First-principles data

Calculations on the magnesium zirconium tin oxide Mg₂ZrSnO₆ in Fm-3m, no. 225 with r²SCAN yield a CBM effective mass of 0.31 mₑ.
Calculations on zinc blende CdSe with PBE yield a computed band gap of 0.5 eV. As measured, CdSe (F-43m) has a band gap of 1.7 eV (sphalerite, 300 K, direct).
With PBEsol, we obtain for PbSn₉ intermetallic in C2, no. 5 (external pressure of 4 GPa) (remark: doubtful: the k-mesh, or the interpolation on it, may be too coarse) a cell parameter a of 10.20 Å, a cell parameter along the b axis of 8.217 Å and a c-axis lattice parameter of 6.133 Å.
Calculations on AgAlSSe in R3m with HSEsol yield a computed smallest valence-to-conduction band gap at the same k-point of 0.374 eV.
Calculations on tetragonal HfO₂ (ε_biax = -3.6% in the (001) plane) with PBEsol yield a cell volume per atom of 10 Å^3/atom. In the lab, unstrained HfO2 (P21/c) shows a volume of 11.53 Å³/atom (diffraction).
Calculations on the palladium bromide PdBr₂ in R-3m, no. 166 (lattice fixed to that of NiBr₂) with LDA yield an elastic modulus C13 of 37.31 GPa, an elastic modulus C33 of 53.57 GPa, an elastic modulus C44 of 7.16 GPa and a νH of 0.406.
With GLLB-SC, we obtain for CsGeI2Br in Pmmm a computed band gap of 2.7 eV.
Calculations on MoCo₈Ni intermetallic in P3m1, no. 156 with PBEsol yield a formation enthalpy of 0.1 eV per atom.
Calculations on K₂Ca₂AsBi in P4mm, no. 99 with LAK yield a softest optical mode frequency at q = 0 (negative if unstable) of 50.76 cm-1.
With rSCAN, we obtain for Ni₂PdSn intermetallic in Fm-3m, no. 225 (lattice fixed to that of Ni₂CuSn) a density of electronic states g(E) within roughly 0.2 eV on either side of the Fermi level of 0.514 states/eV per atom, a Fermi-surface average of vF of 6.484 10⁵ m/s and a maximum atom-resolved spin moment of 0.000 μ_B.
Calculations on 4H-SiC (initial space group P63mc) with PBE+D3 yield a θD from the mean sound velocity of 1153 K. In experiments on SiC (P63mc), the Debye temperature is 1300 K (4H, 300 K).
With LDA, we obtain for the tin silicide SnSi₃ in P-4m2, no. 115 (remark: doubtful: the gap is so narrow that the bands may be crossed or inverted) a computed band gap of 0.1 eV.
Calculations on InGaSeTe in P-6m2, no. 187 with r²SCAN+D4 (remark: doubtful: the gap is so narrow that the bands may be crossed or inverted) yield a computed smallest valence-to-conduction band gap at the same k-point of 0.136 eV.
With r²SCAN, we obtain for BaSn₃ intermetallic in Pm-3m, no. 221 (remark: without LO-TO splitting) a highest optical phonon frequency at Γ of 133 cm-1.
With PBEsol, we obtain for RuCo2Si6 in Immm a cell parameter a of 3.770 Å, a cell parameter along the b axis of 5.580 Å, a c-axis lattice parameter of 11.33 Å, a crystallographic density Dx of 5.397 g/cm3 and a mean nearest-neighbour (NN) spacing of 2.320 Å.
With SevenNet-l3i5+D3(BJ) (machine-learned potential), we obtain for LiAg3O2 in Ibam (+1% biaxial strain in the (001) plane) an energy difference ΔE with respect to the unstrained lattice of 1.135 meV/atom and an average in-plane stress (tensile positive) of 1.275 GPa.